Calculated properties

compound, space group, system, experiment, theory, remark, result
HfVO4, P2/c, temperature: 300, -, Boltzmann equation in r²SCAN, without scattering by spins, "mean phonon thermal conductivity at 300 K calculated with the r2SCAN functional 8.72 W/(m K); worst-direction phonon thermal conductivity kph at 300 K (Boltzmann transport, r2SCAN) 6.48 W/(m K); κph anisotropy ratio (max/min, 300 K, r2SCAN-BTE) 1.56"
tetragonal Mg2CdZnSe4, "I-4, tetragonal", temperature: 300, -, Boltzmann equation in r²SCAN, -, "mean phonon thermal conductivity at 300 K calculated with the r2SCAN functional 7.2 W/(m K); worst-direction phonon thermal conductivity kph at 300 K (Boltzmann transport, r2SCAN) 6.88 W/(m K); κph anisotropy ratio (max/min, 300 K, r2SCAN-BTE) 1.08; average frequency-normalised phonon linewidth at 300 K (Boltzmann transport, r2SCAN) 0.92 %; ratio of coherence conductivity κc to total lattice thermal conductivity κL at 300 K (BTE with the r2SCAN functional) 1.28 %"
monoclinic Sc3Ga5O12, "Pm, monoclinic", temperature: 300, -, Boltzmann equation in r²SCAN, -, "mean phonon thermal conductivity at 300 K calculated with the r2SCAN functional 12.56 W/(m K); worst-direction phonon thermal conductivity kph at 300 K (Boltzmann transport, r2SCAN) 7.84 W/(m K); κph anisotropy ratio (max/min, 300 K, r2SCAN-BTE) 2.45; r2SCAN average phonon linewidth-to-frequency ratio at 300 K 1.3 %; ratio of coherence conductivity κc to total lattice thermal conductivity κL at 300 K (BTE with the r2SCAN functional) 3.81 %"
rhombohedral ScAlCO, "R-3m, rhombohedral", temperature: 300, -, Boltzmann equation in r²SCAN, -, "mean phonon thermal conductivity at 300 K calculated with the r2SCAN functional 17.5 W/(m K); worst-direction phonon thermal conductivity kph at 300 K (Boltzmann transport, r2SCAN) 16.21 W/(m K); κph anisotropy ratio (max/min, 300 K, r2SCAN-BTE) 1.12; average frequency-normalised phonon linewidth at 300 K (Boltzmann transport, r2SCAN) 1.66 %; ratio of coherence conductivity κc to total lattice thermal conductivity κL at 300 K (BTE with the r2SCAN functional) 1.71 %"
Mg4GeN4, P-1, temperature: 300, -, Boltzmann equation in r²SCAN, -, "mean phonon thermal conductivity at 300 K calculated with the r2SCAN functional 13.77 W/(m K); worst-direction phonon thermal conductivity kph at 300 K (Boltzmann transport, r2SCAN) 12.39 W/(m K); κph anisotropy ratio (max/min, 300 K, r2SCAN-BTE) 1.22; average frequency-normalised phonon linewidth at 300 K (Boltzmann transport, r2SCAN) 1.10 %; ratio of coherence conductivity κc to total lattice thermal conductivity κL at 300 K (BTE with the r2SCAN functional) 3.85 %"
monoclinic K2VS2F, "P2/m, monoclinic", temperature: 300, -, Boltzmann equation in r²SCAN, without scattering by spins, "mean phonon thermal conductivity at 300 K calculated with the r2SCAN functional 0.787 W/(m K); worst-direction phonon thermal conductivity kph at 300 K (Boltzmann transport, r2SCAN) 0.37 W/(m K); κph anisotropy ratio (max/min, 300 K, r2SCAN-BTE) 4.26"
tetragonal Ba6Ga2O8(O2), "I4/m, tetragonal", temperature: 300, -, Boltzmann equation in r²SCAN, -, "mean phonon thermal conductivity at 300 K calculated with the r2SCAN functional 1.53 W/(m K); worst-direction phonon thermal conductivity kph at 300 K (Boltzmann transport, r2SCAN) 1.52 W/(m K); κph anisotropy ratio (max/min, 300 K, r2SCAN-BTE) 1.01; average frequency-normalised phonon linewidth at 300 K (Boltzmann transport, r2SCAN) 4.00 %; ratio of coherence conductivity κc to total lattice thermal conductivity κL at 300 K (BTE with the r2SCAN functional) 20.44 %"
monoclinic Y2ZrO5, "P2_1/c, monoclinic", temperature: 300, -, Boltzmann equation in r²SCAN, -, "mean phonon thermal conductivity at 300 K calculated with the r2SCAN functional 1.75 W/(m K); worst-direction phonon thermal conductivity kph at 300 K (Boltzmann transport, r2SCAN) 1.42 W/(m K); κph anisotropy ratio (max/min, 300 K, r2SCAN-BTE) 1.50; average frequency-normalised phonon linewidth at 300 K (Boltzmann transport, r2SCAN) 6.98 %; ratio of coherence conductivity κc to total lattice thermal conductivity κL at 300 K (BTE with the r2SCAN functional) 46.37 %"
monoclinic NaLaScSbO6, "P2_1, monoclinic", temperature: 300, -, Boltzmann equation in r²SCAN, -, "mean phonon thermal conductivity at 300 K calculated with the r2SCAN functional 3.08 W/(m K); worst-direction phonon thermal conductivity kph at 300 K (Boltzmann transport, r2SCAN) 2.38 W/(m K); κph anisotropy ratio (max/min, 300 K, r2SCAN-BTE) 1.48; average frequency-normalised phonon linewidth at 300 K (Boltzmann transport, r2SCAN) 3.18 %; ratio of coherence conductivity κc to total lattice thermal conductivity κL at 300 K (BTE with the r2SCAN functional) 17.25 %"
ZrCuSiAs-type LaZnAsO, P4/nmm, temperature: 300, -, Boltzmann equation in r²SCAN, -, "mean phonon thermal conductivity at 300 K calculated with the r2SCAN functional 6.2 W/(m K); worst-direction phonon thermal conductivity kph at 300 K (Boltzmann transport, r2SCAN) 3.18 W/(m K); κph anisotropy ratio (max/min, 300 K, r2SCAN-BTE) 2.40; average frequency-normalised phonon linewidth at 300 K (Boltzmann transport, r2SCAN) 1.96 %; ratio of coherence conductivity κc to total lattice thermal conductivity κL at 300 K (BTE with the r2SCAN functional) 2.49 %"
tetragonal Zn2SnGeN4, "I-4, tetragonal", temperature: 300, -, Boltzmann equation in r²SCAN, -, "mean phonon thermal conductivity at 300 K calculated with the r2SCAN functional 46.76 W/(m K); worst-direction phonon thermal conductivity kph at 300 K (Boltzmann transport, r2SCAN) 46.29 W/(m K); κph anisotropy ratio (max/min, 300 K, r2SCAN-BTE) 1.03; average frequency-normalised phonon linewidth at 300 K (Boltzmann transport, r2SCAN) 0.62 %; ratio of coherence conductivity κc to total lattice thermal conductivity κL at 300 K (BTE with the r2SCAN functional) 0.26 %"
rhombohedral SnSb2Te4, "R-3m, rhombohedral", temperature: 300, "thermal conductivity = 0.56 W/(m K) (320 K, less the electrons' part)", Boltzmann equation in r²SCAN+rVV10, -, "mean phonon thermal conductivity at 300 K calculated with the r2SCAN functional 1.2 W/(m K); average frequency-normalised phonon linewidth at 300 K (Boltzmann transport, r2SCAN) 3.85 %; ratio of coherence conductivity κc to total lattice thermal conductivity κL at 300 K (BTE with the r2SCAN functional) 19.85 %"